compound  space group  case  functional  remark  result  experiment
2H delafossite AlAuO<sub>2</sub>  -  -  DFT (PBEsol)  -  crystallographic density D<sub>x</sub> 9.600 g cm⁻³; nearest-neighbor distance averaged over all atoms 1.966 Å; unit cell dimension a 2.898 Å; cell length c 12.18 Å; smallest separation between any gold atom and another atom 2.098 Å  -
CoRu<sub>3</sub>  R-3m  -  DFT (PBE)  doubtful  crystallographic density D<sub>x</sub> 11.50 g cm⁻³; nearest-neighbor distance averaged over all atoms 2.601 Å; unit cell dimension a 2.658 Å; cell length c 25.65 Å; average distance from the Ru site to its 12 nearest neighbors 2.653 Å  -
CoFeNiPd  Pmmm  -  DFT (PBE)  -  crystallographic density D<sub>x</sub> 9.396 g cm⁻³; nearest-neighbor distance averaged over all atoms 2.568 Å; unit cell dimension a 3.624 Å; unit-cell edge length b 3.638 Å; cell length c 3.751 Å; average distance from the Co site to its 12 nearest neighbors 2.596 Å  -
orthorhombic Ga3AlP2Bi2  #38  -  DFT (PBE)  -  crystallographic density D<sub>x</sub> 5.601 g cm⁻³; nearest-neighbor distance averaged over all atoms 2.525 Å; unit cell dimension a 4.195 Å; unit-cell edge length b 8.401 Å; cell length c 12.05 Å; average distance from the Bi site to its 4 nearest neighbors 2.709 Å  -
AlIr  P3m1  -  DFT (PBE)  -  crystallographic density D<sub>x</sub> 12.44 g cm⁻³; nearest-neighbor distance averaged over all atoms 2.561 Å; unit cell dimension a 2.864 Å; cell length c 16.48 Å; average distance from the Ir site to its 12 nearest neighbors 2.754 Å  AlIr (Pm-3m): density 13.709 g/cm³ (X-ray)
hexagonal GaTe  -  -  PBE+D3(BJ)  -  crystallographic density D<sub>x</sub> 5.474 g cm⁻³; nearest-neighbor distance averaged over all atoms 2.560 Å; unit cell dimension a 4.075 Å; cell length c 16.65 Å; average distance from the Te site to its 3 nearest neighbors 2.680 Å  a = 4.06, c = 16.96 Å (GaS type); GaTe (monoclinic, C2/m): density 5.44 g/cm³
ZnAl2  I4/mcm  -  DFT (PBE)  -  crystallographic density D<sub>x</sub> 3.973 g cm⁻³; nearest-neighbor distance averaged over all atoms 2.631 Å; unit cell dimension a 6.295 Å; cell length c 5.035 Å; average distance from the Al site to its 15 nearest neighbors 3.054 Å  -
InNPb<sub>2</sub>  Cmcm  -  DFT (PBE)  -  crystallographic density D<sub>x</sub> 9.338 g cm⁻³; nearest-neighbor distance averaged over all atoms 2.650 Å; unit cell dimension a 3.439 Å; unit-cell edge length b 20.43 Å; cell length c 5.499 Å; first-shell ⟨d⟩ at the Pb site 2.557 Å  -
Ba2TiSnO6  Fm-3m  -  DFT (PBEsol)  -  crystallographic density D<sub>x</sub> 6.715 g cm⁻³; nearest-neighbor distance averaged over all atoms 2.160 Å  -
Hg<sub>6</sub>SSe<sub>5</sub>  R3  -  r2SCAN meta-GGA  -  crystallographic density D<sub>x</sub> 7.792 g cm⁻³; nearest-neighbor distance averaged over all atoms 2.625 Å; unit cell dimension a 7.516 Å; cell length c 21.30 Å; average distance from the Hg site to its 4 nearest neighbors 2.661 Å  -
CW  R3m  -  rev-vdW-DF2  -  crystallographic density D<sub>x</sub> 15.53 g cm⁻³; nearest-neighbor distance averaged over all atoms 2.188 Å; unit cell dimension a 2.955 Å; cell length c 16.61 Å; average distance from the W site to its 3 nearest neighbors 2.187 Å  CW (simple hexagonal, P-6m2): density 15.7 g/cm³
Mn<sub>5</sub>Se<sub>8</sub>  C2/m  -  DFT (PBEsol)  -  crystallographic density D<sub>x</sub> 6.501 g cm⁻³; nearest-neighbor distance averaged over all atoms 2.412 Å; unit cell dimension a 10.79 Å; unit-cell edge length b 7.094 Å; cell length c 6.051 Å; lattice parameter β (conventional cell) 91.00 degrees  -
CuSe<sub>3</sub>  P4/mmm  -  PBE+D3(BJ)  -  crystallographic density D<sub>x</sub> 5.967 g cm⁻³; nearest-neighbor distance averaged over all atoms 2.412 Å; unit cell dimension a 2.726 Å; cell length c 11.25 Å; average distance from the Cu site to its 6 nearest neighbors 2.586 Å  -
PbSc2SnO6  P4/mmm  -  DFT (PBE)  -  crystallographic density D<sub>x</sub> 6.217 g cm⁻³; nearest-neighbor distance averaged over all atoms 2.194 Å; unit cell dimension a 4.088 Å; cell length c 8.181 Å; average distance from the Sc site to its 6 nearest neighbors 2.053 Å  -
InGa4AlN6  P3m1  -  r2SCAN meta-GGA  -  crystallographic density D<sub>x</sub> 5.857 g cm⁻³; nearest-neighbor distance averaged over all atoms 1.949 Å; unit cell dimension a 3.229 Å; cell length c 15.85 Å; average distance from the N site to its 4 nearest neighbors 1.980 Å  -
Al<sub>5</sub>Mg<sub>2</sub>  C2/m  -  DFT-LDA  -  crystallographic density D<sub>x</sub> 2.500 g cm⁻³; nearest-neighbor distance averaged over all atoms 2.821 Å; unit cell dimension a 9.577 Å; unit-cell edge length b 2.964 Å; cell length c 8.626 Å; lattice parameter β (conventional cell) 95.37 degrees  -
OZn  P6<sub>3</sub>/mmc  -  PBE+D3(BJ)  -  crystallographic density D<sub>x</sub> 4.747 g cm⁻³; nearest-neighbor distance averaged over all atoms 1.886 Å; unit cell dimension a 3.266 Å; cell length c 6.162 Å; smallest separation between any zinc atom and another atom 1.886 Å  OZn (hexagonal (6mm), P63mc): density 5.68 g/cm³ (single crystal)
HfO<sub>6</sub>Sr<sub>2</sub>Zr  P4/mmm  -  DFT (PBEsol)  -  crystallographic density D<sub>x</sub> 6.425 g cm⁻³; nearest-neighbor distance averaged over all atoms 2.230 Å; unit cell dimension a 4.119 Å; cell length c 8.239 Å; average distance from the Hf site to its 6 nearest neighbors 2.059 Å  -
GaInN<sub>4</sub>ScY  P2/m  -  DFT (PBEsol)  -  crystallographic density D<sub>x</sub> 6.444 g cm⁻³; nearest-neighbor distance averaged over all atoms 2.211 Å; unit cell dimension a 5.646 Å; unit-cell edge length b 3.207 Å; cell length c 5.667 Å; lattice parameter β (conventional cell) 109.9 degrees  -
Mg14AlCd  P-6m2  -  DFT (PBE)  -  crystallographic density D<sub>x</sub> 2.248 g cm⁻³; nearest-neighbor distance averaged over all atoms 3.118 Å; unit cell dimension a 6.337 Å; cell length c 10.19 Å; average distance from the Cd site to its 12 nearest neighbors 3.159 Å  -
LaNiSi  I41md  -  DFT-LDA  -  crystallographic density D<sub>x</sub> 6.478 g cm⁻³; nearest-neighbor distance averaged over all atoms 2.546 Å; unit cell dimension a 4.116 Å; cell length c 13.66 Å; average distance from the Ni site to its 3 nearest neighbors 2.327 Å  a = 4.18, c = 14.078 Å (powder XRD)
MoTi  Pm-3m  -  r2SCAN meta-GGA  -  crystallographic density D<sub>x</sub> 7.586 g cm⁻³; nearest-neighbor distance averaged over all atoms 2.734 Å; unit cell dimension a 3.158 Å; smallest separation between any molybdenum atom and another atom 2.734 Å  -
Ge2SnTiO6  P4/mmm  -  DFT (PBEsol)  -  crystallographic density D<sub>x</sub> 5.586 g cm⁻³; nearest-neighbor distance averaged over all atoms 2.085 Å; unit cell dimension a 3.938 Å; cell length c 7.816 Å; average distance from the Ge site to its 12 nearest neighbors 2.779 Å  -
CaO<sub>6</sub>PbZr<sub>2</sub>  I-42m  -  r2SCAN meta-GGA  -  crystallographic density D<sub>x</sub> 6.415 g cm⁻³; nearest-neighbor distance averaged over all atoms 2.184 Å; unit cell dimension a 5.711 Å; cell length c 8.344 Å; average distance from the Ca site to its 8 nearest neighbors 2.650 Å  -
Si<sub>4</sub>TaTi<sub>3</sub>  Pmmm  -  DFT (PBEsol)  -  crystallographic density D<sub>x</sub> 6.230 g cm⁻³; nearest-neighbor distance averaged over all atoms 2.585 Å; unit cell dimension a 3.557 Å; unit-cell edge length b 4.340 Å; cell length c 7.543 Å; average distance from the Ta site to its 12 nearest neighbors 2.768 Å  -
AgH<sub>2</sub>Li  Pmn2<sub>1</sub>  -  DFT (PBE)  -  crystallographic density D<sub>x</sub> 4.541 g cm⁻³; nearest-neighbor distance averaged over all atoms 1.864 Å; unit cell dimension a 3.157 Å; unit-cell edge length b 5.367 Å; cell length c 5.042 Å; first-shell ⟨d⟩ at the H site 1.873 Å  -
AsMn  P6<sub>3</sub>/mmc  relaxed from P63/mmc  DFT (PBEsol)  -  crystallographic density D<sub>x</sub> 7.274 g cm⁻³; nearest-neighbor distance averaged over all atoms 2.461 Å; unit cell dimension a 3.578 Å; cell length c 5.346 Å; smallest separation between any manganese atom and another atom 2.461 Å  density 6.2 g/cm³ (hexagonal, X-ray diffraction), a = 3.722, c = 5.702 Å (NiAs type, 298 K)
BiO2  P42/mnm  started as rutile  r2SCAN meta-GGA  -  crystallographic density D<sub>x</sub> 8.657 g cm⁻³; nearest-neighbor distance averaged over all atoms 2.223 Å; unit cell dimension a 5.111 Å; cell length c 3.540 Å; smallest separation between any bismuth atom and another atom 2.223 Å  -
CoIr2Si6  P-3m1  -  DFT (PBEsol)  -  crystallographic density D<sub>x</sub> 7.880 g cm⁻³; nearest-neighbor distance averaged over all atoms 2.358 Å; unit cell dimension a 3.893 Å; cell length c 9.824 Å; average distance from the Ir site to its 8 nearest neighbors 2.449 Å  -
K2PtCl6-type Cl<sub>6</sub>Rb<sub>2</sub>Ti  -  -  DFT (PBE)  -  crystallographic density D<sub>x</sub> 2.655 g cm⁻³; nearest-neighbor distance averaged over all atoms 2.645 Å; unit cell dimension a 10.26 Å; average distance from the Ti site to its 6 nearest neighbors 2.363 Å  density 2.92 g/cm³ (298 K), a = 9.94 Å (K2PtCl6 type (J1_1))
CrHfN<sub>2</sub>  P4/mmm  -  DFT (PBEsol)  -  crystallographic density D<sub>x</sub> 10.46 g cm⁻³; nearest-neighbor distance averaged over all atoms 2.159 Å; unit cell dimension a 3.083 Å; cell length c 4.317 Å; average distance from the Hf site to its 6 nearest neighbors 2.173 Å  -
CsI<sub>3</sub>Tl  Pm-3m  -  DFT (PBE)  -  crystallographic density D<sub>x</sub> 4.802 g cm⁻³; nearest-neighbor distance averaged over all atoms 3.403 Å; unit cell dimension a 6.285 Å; average distance from the I site to its 2 nearest neighbors 3.143 Å  -